Calculated properties

crystal, symmetry, method, computed band-gap energy [eV], observed
Ba4CeO6 (barium cerium oxide), R-3c, DFT-HSE06, 4.16, -
BeC64O64Ru15, C2/m, r²SCAN+rVV10, 0.59, -
CaSc2O4 (calcium scandate), Pnma, DD-r²SCANH, 6.23, -
BaCdFP, P4/nmm, HSE06+D3, 1.85, -
Ca7BeZr12O32, Cm, DFT-r2SCAN, 4.14, -
BaZn2O3 (barium zinc oxide), Pna2_1, DFT-HSE06, 3.57, -
Zr3SnO8 (zirconium tin oxide), P-43m, DFT-r2SCAN, 4.63, -
SrAu2Ga2, P4/nmm, DFT-r2SCAN, 0.00, -
Ag2CdSnS4 (silver cadmium tin sulfide), I-42m, DFT-HSE06, 1.31, -
Mg7Cd24BeTe32, Fmm2, HSEsol, 1.86, -
InO32P8Sb7, Cm, an optimally tuned hybrid with spin-orbit coupling, 5.17, -
InWO2, R-3m, DFT-r2SCAN, 0.00, -
ILaNa2O6, R-3, DFT-HSE06, 4.73, -
Ac4InTe3 (actinium indium telluride), Cmmm, DFT-r2SCAN, 0.00, -
Cu8Be15Ga8AlTe32, P-4, HSEsol, 0.00, -
Y2ZrO5 (yttrium zirconium oxide), P2_1/c, PBE0, 6.34, -
α-germanium selenide, -, evGW0, 1.55, band gap 1.2 eV (optical)
Al2Mg2S3Te2, P-3m1, DFT-HSE06, 2.97, -
Ti7Ta8VC16 (titanium tantalum vanadium carbide), P-1, DFT-r2SCAN, 0.00, -
Sr2Sn3O8 (strontium tin oxide), P6_3mc, DD-r²SCANH with spin-orbit coupling, 5.19, -
chalcopyrite BCuSe2, I-42d, DFT-HSE06, 2.38, -
Y2Pt2O7, Fd-3m, DFT-HSE06, 3.18, -
SrBe3O4, P-62c, DFT-r2SCAN, 4.65, -
LaB2O4F, Pbca, DFT-r2SCAN, 5.87, -